Calculated properties

With r2SCAN+rVV10, we obtain for the (001) surface of RbGe3As3 (Pnma) a VBM depth below vacuum of 2.85 eV.

With r2SCAN meta-GGA, we obtain for CsCl-type YTl (Pm-3m) (no spin) a calculated density of 8.98 g cm⁻³ and an electronic DOS g(E_F) of 0.698 per eV per atom.

Calculations on CaPbSe2 (P4/mmm) with r2SCAN+rVV10 yield a ΔE_f of -1.49 eV per atom.

Calculations on rhombohedral AlSiS (R3̄m, No. 166) with r2SCAN+rVV10 yield a shear modulus G of 27 GPa and an E of 66 GPa.

With r2SCAN meta-GGA, we obtain for Ti2AlN (P63/mmc) a net magnetic moment μ of 0.00 μB/atom.

Calculations on tetragonal BiFeO₄ (I4₁md, No. 109) with r2SCAN+U yield a mean atomic volume of 12.1 Å^3/atom.

With r2SCAN meta-GGA, we obtain for orthorhombic Ti₂Ta₃B₆ (Cmmm, No. 65) a net magnetic moment μ of 0.00 μB/atom.

Calculations on monoclinic Sr₂MnMoO₆ with r2SCAN+U yield a net magnetic moment μ of 0.00 μB/atom.

Calculations on orthorhombic In₄SeS₅ (Pmmn, No. 59) with r2SCANh yield a mean atomic volume of 24.6 Å^3/atom.

In the lab, La2O3 (P-3m1) shows a bulk modulus of 113 GPa (A-type hexagonal). Calculations on hexagonal La₂O₃ with r2SCAN+rVV10 yield a compression modulus of 125 GPa.

With r2SCAN meta-GGA, we obtain for a cubic CaPd₃O₄(110) slab (Pm3̄n, No. 223) a surface formation energy of 1.78 J/m2.

Calculations on tetragonal Zr₂CoCuSn₂ (I4̄2d, No. 122) with r2SCAN meta-GGA yield a shear modulus G of 75 GPa and an E of 189 GPa.

With r2SCAN meta-GGA, we obtain for tetragonal TbPtIn₅ (P4/mmm, No. 123) an α²F-weighted log-average phonon energy from r2SCAN of 9.5 meV, an intrinsic London penetration depth calculated with r²SCAN of 42 nm, a r2SCAN superconducting coherence length in the clean limit of 3349 nm and a λ⟨ω²⟩ (r2SCAN) of 55 meV².

Calculations on a monoclinic BaCaBiF₇(121̄) slab (P2₁/c, No. 14) with r2SCAN+rVV10 yield a VBM depth below vacuum of 7.58 eV.

With r2SCAN meta-GGA, we obtain for Mn2Fe5Al (I4/mmm) a shear modulus G of 59 GPa and an E of 155 GPa.

With r2SCAN meta-GGA, we obtain for orthorhombic AgAsSe (Pnma, No. 62) a calculated density of 5.66 g cm⁻³, an energy above the lowest-energy combination of other phases of 31 meV/atom, a cohesive energy of 2.84 eV per atom and an electronic DOS g(E_F) of 0.07 per eV per atom.

Calculations on orthorhombic FeAl₂O₄ (Imma, No. 74) with r2SCAN+U yield a net magnetic moment μ of 0.00 μB/atom.

With HSE06 hybrid DFT, we obtain for rhombohedral AlGeTe (R3̄m, No. 166) a calculated E_gap of 1.31 eV.

With r2SCAN meta-GGA, we obtain for triclinic La₁₁V₄O₂₆ (P1̄, No. 2) a shear modulus G of 41 GPa and an E of 106 GPa.

When FeTi2O5 (Cmcm) is measured, the Néel temperature is 41.8 K (with Fe and Ti partly mixed on their sites, by muon-spin rotation, on single crystals). With HSE06 fit to orders, Monte Carlo, we obtain for orthorhombic FeTi₂O₅ (Cmcm, No. 63) (remark: classical, and 26 K with the quantum factor) a Néel temperature from HSE06 energy mapping of 17 K.

With r2SCAN meta-GGA, we obtain for the (10-10) surface of 2H-BaCoO3 (P63/mmc) an E_vac − E_F of 3.34 eV.

With r2SCAN meta-GGA, we obtain for rhombohedral Sr₂BiIrO₆ (R3̄, No. 148) a ΔE_f of -1.89 eV per atom.

Calculations on orthorhombic Hf₃Zr₂Ni₂ (Cmmm, No. 65) with r2SCAN meta-GGA yield a compression modulus of 117 GPa.

With r2SCAN meta-GGA, we obtain for rhombohedral Mg₂Sc₃CrS₈ (R3̄m, No. 166) a maximum local magnetic moment of 2.80 μ_B, a magnetization of 0.00 T and a lowest energy among non-FM spin configurations, referenced to FM of -5 meV per magnetic atom.